DFT results

vdW-DF-cx predicts that a freestanding sheet of Hf4ZrS4Se6 has an ionization energy of 5.89 eV.
LDA predicts that InAl3As3Sb [No. 8] has a hole mass (harmonic mean over directions) of 0.146 m_e.
PBEsol predicts that Sb substituting for Zn in Sr2ZnSi2O7 [P-421m] (1 in 4) (remark: doubtful: two programs disagree under PBEsol) has a substitution energy of 4.00 eV.
MS1 predicts that Sr2MoWO6 [No. 12] (remark: doubtful) has a volume of 12.8 Å³/atom.
DSH predicts that a V_O^{0} center (site 3 of 4) in YScGe2O7 [No. 5] (simulation box of 33 atoms) has a calculated widest gap near the Fermi level of 5.870 eV and a calculated gap between filled and empty levels of 5.870 eV.
r2SCAN predicts that the (10-10) surface plane of potassium chromium disulfide [No. 164] (film thickness 12.4 Å) has a calculated band gap of 1.02 eV.
PBEsol predicts that an O_i^{0} center in SnSi5C6 [No. 25] (pure-element reservoirs, 48-atom supercell) has a formation energy of -0.10 eV.
SevenNet-0 (machine-learned potential) predicts that the (100) surface plane of Ti3Co [No. 44] (film thickness 5.7 Å) (remark: doubtful) has a surface energy of 1.99 J/m2.
MS-PBEl predicts that the (11-20) surface of GaAl3As3Sb [P3m1] (8.2 Å film) has an electron affinity of 3.71 eV.
rev-vdW-DF2 predicts that a Pb_Ag center in LaAu4Ag2 [No. 139] (12.5% Pb doping) has a density of states within about 0.4 eV of the Fermi level of 0.434 states/eV per atom.
r2SCAN predicts that a Zn_Ge center (site 2 of 3) in IrGe4 [No. 152] (1-in-24 replacement) has a density of states within about 0.4 eV of the Fermi level of 0.263 states/eV per atom.
HSE06 gives the (100) surface plane of TiNb7 [No. 139] (film thickness 6.9 Å) (remark: doubtful: it includes the strain energy of another functional's geometry) a surface energy of 2.21 J/m2.
r2SCAN gives a Ti_W center in tungsten trioxide [No. 129] (1-in-8 replacement) a lattice constant a of 5.325 Å, a lattice constant c of 3.935 Å, a mean distance from the doped site to its 5 nearest neighbours of 1.903 Å and a change in volume per atom of 0.060 %.
HSE06 predicts that In8As7Sb [No. 146] has a calculated gap between filled and empty levels of 0.027 eV.
HSE06 gives strontium zirconate [No. 15] a calculated band gap of 5.75 eV.
PET-OMat-S (machine-learned potential) gives FePt2Ni2 [No. 160] a bulk modulus of 203 GPa.
HSE03 gives a V_As^{0} center in Nb5B2As [No. 69] (simulation box of 32 atoms) a density of states within about 0.4 eV of the Fermi level of 0.366 states/eV per atom.
HSE06 gives HgSbTeI [No. 8] a lattice constant a of 12.20 Å, a lattice constant b of 4.284 Å, a lattice constant c of 5.697 Å, a density of 6.470 g/cm³, a mean distance to the nearest neighbour of 2.882 Å and a β of the conventional cell of 96.02 °.
r2SCAN predicts that the (001) surface of FrVTe2 [C2/c] (5.6 Å film) has a calculated band gap of 0.87 eV.
MACE-MPA-0 (machine-learned potential) predicts that BaGeAsP [I212121] has a volume of 27.9 Å³/atom.
r2SCAN+D3(BJ)-ATM predicts that a Ti_Bi^{0} center in TiPd6Bi [No. 123] (pure-element reservoirs, 32-atom supercell) has a formation energy of -1.42 eV.
PET-MAD-S 1.6+D3(BJ) (machine-learned potential) gives Rb2TeCl6 [I4/m] (remark: without LO-TO splitting) a highest zone-center phonon frequency of 296 cm-1. Measurements on Rb2TeCl6 (Fm-3m) find a highest zone-centre phonon of 300 cm⁻¹ (powder, Raman).
PBEsol+DMFT predicts that TiPt5 [No. 65] has a calculated band gap of 0.00 eV.
PBEsol predicts that a V_Y^{0} center (next to 7 Ag and 1 Ga) in Y4Ag3Ga [No. 166] (pure-element reservoirs, 32-atom supercell) has a formation energy of 2.15 eV.
r2SCAN predicts that the (010) surface plane of vanadium dioxide [No. 2] (film thickness 10.0 Å) has a density of states within about 0.2 eV of the Fermi level of 0.202 states/eV per atom, a spin polarisation near the Fermi level of 100 % and a largest spin moment on one atom of 1.488 μB.
PET-OMAD-S (machine-learned potential) predicts that ZnHg3S2TeSe [No. 44] has a formation energy of -0.26 eV/atom.
PBEsol gives a Bi_Cu center in chalcopyrite CuBS2 (1-in-8 replacement) a substitution energy of 5.45 eV.
r2SCAN gives the (100) surface plane of layered perovskite distrontium ruthenate [No. 139] (film thickness 3.8 Å) a mean distance to the nearest neighbour of 2.106 Å, a distance between the film's outermost nuclei of 2.560 Å and a shortest distance between two atoms of 1.930 Å.
PBEsol predicts that the (010) surface plane of Ti2PtAl3 [No. 65] (film thickness 12.0 Å) has a surface energy of 2.03 J/m2.
HSE06 predicts that a V_B^{0} center in ScIrCoB2 [No. 119] (simulation box of 25 atoms) has a density of states within about 0.4 eV of the Fermi level of 0.365 states/eV per atom.
vdW-DF2 predicts that Ti3NbCo4Cu2 [Amm2] (remark: doubtful: it includes the strain energy of another functional's geometry) has an energy of mixing from Ti2Co2Cu and Nb2Co2Cu in the P4/mbm structure of 2.334 meV/atom.
r2SCAN+D3(BJ) gives the (110) surface plane of K3BP2 [No. 15] (film thickness 18.5 Å) an ionization energy of 2.95 eV.